DFT results

With r²SCAN+rVV10, we obtain for Pb2WO5 (space group P21/c) a cell volume per atom of 16.8 Å3/atom.
With DFT-r2SCAN, we obtain for orthorhombic intermetallic SrMg$_4$Ni (space group Pmma) a net magnetization of 0.00 μ_B/atom.
Calculations on CuTi2O2(PO4)2 (space group P21/c) with r²SCAN+U (remark: with a line 82% as strong at 1004 cm⁻¹) yield a wavenumber of the most intense infrared absorption band of 662 cm-1.
With r²SCAN+U, we obtain for rhombohedral B$_2$BiFeO$_6$ (space group R$\bar{3}$) a compression modulus of 159 GPa.
Calculations on monoclinic Ag$_2$CdS$_4$Si (space group Pc) with DFT-HSE06 yield a calculated E$_g$^dir of 2.67 eV. In the lab, Ag2CdS4Si (Pmn21) shows a band gap of 2.56 eV (powder, diffuse reflectance).
With r²SCAN+D4, we obtain for LaWN3 (space group R3c) an E$_f$ of -1.29 eV atom⁻¹.
Calculations on tetragonal Al$_2$GeTe (space group P$\bar{4}$m2) with HSEsol yield a static dielectric constant of 12.0.
With strained cells' stresses (r²SCAN), we obtain for orthorhombic calcium lutetium oxide CaLu$_2$O$_4$ (space group Pnma) an input longitudinal modulus for the AMSET calculation of 226 GPa.
Calculations on tetragonal aluminum molybdenum oxide Al$_2$MoO$_6$ (space group P4$_2$/mnm) (temperature: 300, mass of: Al, mass: 69.7) with Boltzmann equation in r²SCAN, with Al's mass set to 69.7 yield a directionally averaged κ$_L$ at 300 K from the r2SCAN phonon BTE with one element's mass altered of 10.77 W/(m K), a lattice thermal conductivity along the most conductive direction at 300 K (BTE, r2SCAN, atomic mass of one element changed) of 10.96 W/(m K), a lowest directional κ$_L$ at 300 K (r2SCAN, phonon BTE, mass of one element altered) of 10.37 W/(m K), a r2SCAN-BTE phonon thermal conductivity anisotropy factor (highest/lowest direction) at 300 K after changing the atomic mass of one element of 1.06, a direction-averaged κ$_L$ at 300 K without isotope scattering (r2SCAN phonon BTE, modified atomic mass for one element) of 10.85 W/(m K) and a mean relative phonon linewidth at 300 K (BTE, r2SCAN, one element's mass changed) of 2.39 %.
With an optimally tuned hybrid (PBE-based, with a spin-orbit correction), we obtain for delafossite AgAlO2 (space group R-3m) a calculated difference between the minimum direct gap and the fundamental gap with the optimally tuned hybrid functional of 1.31 eV.
Calculations on cubic AlO$_6$SbSr$_2$ (space group Fm$\bar{3}$m) with DFT-HSE06 yield a calculated E$_g$^dir of 4.24 eV, a crystal density of 5.97 g/cm3 and an energy above the lowest-energy combination of other phases of -3 meV/atom.
Calculations on the (001) surface of tetragonal iron iridium silicide Fe$_6$IrSi (space group P4/mmm) with DFT-r2SCAN yield an E$_{surf}$ of 2.13 J/m².
With DFT-HSE06, we obtain for rhombohedral barium mercury oxide BaHgO$_2$ (space group R$\bar{3}$m) a lattice contribution to the thermal conductivity at 300 K, maximum over all directions (Boltzmann transport, HSE06) of 9.89 W/(m K).
Calculations on monoclinic iron germanide Fe$_6$Ge$_5$ (space group C2/m) with DFT-r2SCAN yield a cell volume per atom of 13.2 Å3/atom.
Calculations on B4 magnesium selenide with DFT-HSE06 yield an E$_f$ of -1.42 eV atom⁻¹. In the lab, MgSe (rocksalt, Fm-3m) shows a formation enthalpy of -1.411 eV/atom (298 K).
Calculations on monoclinic Li$_2$MnNiO$_8$Ti$_2$ (space group C2/m) with r²SCAN+U yield a net magnetization of 0.00 μ_B/atom.
With r²SCAN+rVV10, we obtain for tetragonal mercury beryllium telluride Hg$_3$BeTe$_4$ (space group I$\bar{4}$2m) a shear modulus μ of 18 GPa and an elastic modulus of 47 GPa.
With r²SCAN0, we obtain for monoclinic magnesium aluminum oxide MgAl$_6$O$_{10}$ (space group Cm) a calculated VBM–CBM gap of 6.98 eV.
With DFT-r2SCAN, we obtain for tetragonal intermetallic VMo$_7$ (space group P4/mmm) a cell volume per atom of 15.3 Å3/atom.
Calculations on Fe2Co2Ge (space group R-3m) with Meep, on r²SCAN yield a WGP extinction ratio at 248 nm of 25.5 dB and a transmission of the wire grid at 248 nm of 44 %.
With vdW-DF-cx, we obtain for beta-As2Te3 (space group R-3m) an E$_f$ of -0.01 eV atom⁻¹. As measured, As2Te3 (monoclinic, C2/m) has a formation enthalpy of -37.7 kJ/mol (298.15 K).
Calculations on tetragonal silver cadmium aluminum selenide AgCd$_2$AlSe$_4$ (space group I$\bar{4}$2m) with DFT-r2SCAN yield a maximum directional lattice thermal conductivity at 300 K from the Boltzmann transport equation with r2SCAN of 1.94 W/(m K).
With DFT-r2SCAN, we obtain for orthorhombic GeO$_{16}$Sn$_7$ (space group Immm) a lattice thermal conductivity along the a axis at 300 K from the Boltzmann transport equation with r2SCAN of 25.40 W/(m K), a lattice contribution to the thermal conductivity along b at 300 K (Boltzmann transport, r2SCAN meta-GGA) of 24.66 W/(m K), a lattice contribution to the c-axis thermal conductivity at 300 K from Boltzmann transport theory at the r2SCAN level of 29.01 W/(m K), a mean free path above which phonons carry half of the heat at 300 K (Boltzmann transport, r²SCAN) of 74.6 nm, an isotopically pure average lattice thermal conductivity at 300 K (r2SCAN, BTE) of 27.40 W/(m K) and a τ$_{4ph}$⁻¹/τ$_{tot}$⁻¹ for heat-carrying modes (r2SCAN-BTE, T = 300 K) of 3.0 %.
Calculations on Ba4In2O7 (space group P21/c) with MPB, on r²SCAN with the gap of HSE06 yield a shortest anomalous-dispersion wavelength λ$_{min}$ of a waveguide of 707 nm.
With r²SCAN+DMFT at 600 K with a fixed double counting, paramagnetic, with an assumed rate for phonons, we obtain for trigonal dichromium tritelluride (Cr$_2$Te$_3$) (space group P$\bar{3}$1c) a DMFT-calculated specific electrical resistance at 600 K of 454 μΩ cm.
Calculations on Heusler HfNi$_2$Sn with DFT-r2SCAN yield a crystal density of 11.44 g/cm3, an energy above the lowest-energy combination of other phases of 74 meV/atom, a cohesive energy of the solid of 5.21 eV atom⁻¹ and a total DOS at the Fermi energy of 0.47 per eV per atom. In the lab, it shows a density of 11.35 g/cm³ (AlCu2Mn type, powder, X-ray density).
With HSEsol, we obtain for tetragonal tin molybdenum oxide Sn$_2$MoO$_6$ (space group P4$_2$/mnm) a calculated VBM–CBM gap of 1.81 eV.
Calculations on trigonal dichromium carbide (Cr$_2$C) (space group P$\bar{3}$1m) with DFT-r2SCAN yield an E$_f$ of 0.02 eV atom⁻¹.
Calculations on orthorhombic strontium vanadium oxide SrV$_2$O$_5$ (space group Pmmn) with r²SCAN+U yield a min. optical phonon freq. of 82 cm-1.
Calculations on the (10$\bar{1}$) surface of monoclinic AsS$_5$Sc$_6$ (space group C2/m) with DFT-r2SCAN yield an E$_{surf}$ of 0.65 J/m².
With DFT-r2SCAN, we obtain for orthorhombic strontium lutetium oxide (SrLu$_2$O$_4$) (space group Pnma) a compression modulus of 136 GPa.
Calculations on the (10-10) surface of Sc4SnN3 (space group P63/mmc) with DFT-r2SCAN yield a vacuum work function of 2.95 eV.